| Compound | Space group | Case | Functional | Remark | Result | observed |
|---|---|---|---|---|---|---|
| NiCu2Al2 | R3m | - | DFT-PBEsol | - | crystal density 6.347 g cm⁻³; mean nearest-neighbor separation 2.504 Å; unit-cell edge length a 2.684 Å; unit-cell edge length c 30.16 Å; ⟨dNN⟩ (Ni site, 12-fold coordination) 2.577 Å | - |
| Hf6AlSiC4 | P-6m2 | - | DFT-PBE | - | crystal density 10.81 g cm⁻³; mean nearest-neighbor separation 2.375 Å; unit-cell edge length a 3.297 Å; unit-cell edge length c 19.16 Å; mean first-shell distance at the Hf site 2.298 Å | - |
| P3Sb | Pm | - | DFT-PBEsol | - | crystal density 4.447 g cm⁻³; mean nearest-neighbor separation 2.362 Å; unit-cell edge length a 4.004 Å; cell parameter along the b axis 3.686 Å; unit-cell edge length c 5.476 Å; angle β between the conventional lattice vectors a and c 97.34 degrees | - |
| BiScO3 | R3c | - | DFT-PBE | - | crystal density 7.123 g cm⁻³; mean nearest-neighbor separation 2.115 Å; unit-cell edge length a 5.777 Å; unit-cell edge length c 14.61 Å; ⟨dNN⟩ (Sc site, 6-fold coordination) 2.142 Å | - |
| VGa3 | Pm-3n | at 20 gigapascals | DFT-PBEsol | not the ground state | crystal density 8.051 g cm⁻³ | - |
| cubic cesium silver antimony chloride | - | -1% uniaxial strain parallel to [001] | DFT-PBE | - | crystal density 3.697 g cm⁻³; mean nearest-neighbor separation 2.907 Å; d_min(Sb–first shell) 2.673 Å; d_max from Sb to its first coordination shell 2.678 Å; avg. transverse strain εT 0.365 % | - |
| W3TaO8 | P2/m | - | DFT-PBE | - | crystal density 10.42 g cm⁻³; mean nearest-neighbor separation 1.995 Å; unit-cell edge length a 5.000 Å; cell parameter along the b axis 2.744 Å; unit-cell edge length c 9.996 Å; angle β between the conventional lattice vectors a and c 90.08 degrees | - |
| BaMnSn2 | I4/mmm | - | DFT-PBEsol | - | crystal density 6.092 g cm⁻³; mean nearest-neighbor separation 2.971 Å; unit-cell edge length a 4.401 Å; unit-cell edge length c 24.19 Å; ⟨dNN⟩ (Sn site, 4-fold coordination) 2.878 Å | - |
| ordered Ga0.5Al0.5Sb | P-4m2 | - | DFT-PBE | - | crystal density 4.685 g cm⁻³; mean nearest-neighbor separation 2.695 Å; unit-cell edge length a 4.408 Å; unit-cell edge length c 6.206 Å; ⟨dNN⟩ (Sb site, 4-fold coordination) 2.695 Å | - |
| ThCr2Si2-type BaCo2As2 | - | - | DFT-r2SCAN | - | crystal density 6.840 g cm⁻³; mean nearest-neighbor separation 2.529 Å; unit-cell edge length a 3.979 Å; unit-cell edge length c 12.42 Å; ⟨dNN⟩ (Ba site, 20-fold coordination) 3.637 Å | a = 3.954, c = 12.652 Å (powder X-ray diffraction) |
| CuSnO3 | R-3 | - | DFT-PBEsol | - | crystal density 6.788 g cm⁻³; mean nearest-neighbor separation 2.042 Å; unit-cell edge length a 5.300 Å; unit-cell edge length c 13.89 Å; ⟨dNN⟩ (Cu site, 6-fold coordination) 2.109 Å | - |
| B2 ruthenium monosilicide | - | - | DFT-PBE | - | crystal density 8.470 g cm⁻³; mean nearest-neighbor separation 2.543 Å; unit-cell edge length a 2.936 Å; ⟨dNN⟩ (Si site, 8-fold coordination) 2.543 Å | density = 8.5 g/cm³ (β, B2), a = 2.909 Å (CsCl type) |